Calculated properties

Task: estimate the r2SCAN result for NbNa3O8 (space group I-42m, No. 121) (remark: doubtful: it includes the strain energy of another functional's geometry).
Answer: formation energy -1.44 eV atom⁻¹

Q: What does PBE+U give for TaMnBa3O7 (space group Aea2, No. 41)?
A: The cell parameter a is 5.741 Å, the unit cell dimension b is 5.741 Å and the length of lattice vector c is 22.36 Å.

Task: estimate the PBE result for Zn2MgO3 (space group Cmc2_1, No. 36).
Answer: calculated Eg 1.43 eV
Measurements on Zn2MgO3 (alloy, P63mc) find a band gap of 3.99 eV (film, optical transmission).

Task: estimate the rSCAN result for NbRuSr2O6 (space group I4/m, No. 87) ((001) in-plane biaxial strain of -1%).
Answer: total magnetic moment per atom 0.10 μ_B/atom